DFT results

## InBr3 (C2/m)
DFT (LDA) results
calculated smallest direct gap: 2.217 eV

## In2AlSb2As (Imm2), (100) surface, 4.4 Å thin film
hybrid DFT (HSE06) results
calculated smallest direct gap: 1.916 eV

## Cd3SSe2 (I-4m2), (100) surface, 6.5 Å thin film
revPBE results
calculated smallest direct gap: 1.652 eV

## In2GaPAs2 (P3m1), (11-20) surface, 8.3 Å thin film
DFT (PBEsol) results
calculated smallest direct gap: 1.084 eV

## In2AlAs3 (I-4m2), (100) surface, 8.4 Å film
HSE06@PBE results
calculated smallest direct gap: 1.687 eV

## 2H-silicon, (10-10) surface, 10.0 Å layer with hydrogen surface passivation
HSEsol results
calculated smallest direct gap: 1.437 eV
expt.: bulk Si (Fd-3m): smallest direct gap 3.5 eV (single crystal, approximate)

## germanium carbide (P63/mmc), freestanding sheet, 4 ML
GLLB-SC results
calculated smallest direct gap: 1.913 eV

## rutile-type silica, (100) surface, 18.9 Å thin film
HSE06@PBE results
calculated smallest direct gap: 6.671 eV
expt.: bulk SiO2 (P42/mnm): optical gap 8.75 eV (single crystal, 290 K, optical absorption threshold)

## dibarium silicide (Fm-3m)
hybrid DFT (HSE06) results
calculated smallest direct gap: 0.403 eV

## GeSi2 (C2/m)
hybrid DFT (HSE06) results
calculated smallest direct gap: 1.696 eV

## SnGe2SeTe2 (P3m1), (11-20) surface, 8.4 Å film
HSE06@PBE results
calculated smallest direct gap: 1.317 eV

## Sn4Se5S3 (Cm), freestanding sheet, 2 ML
DFT (LDA) results
calculated smallest direct gap: 0.787 eV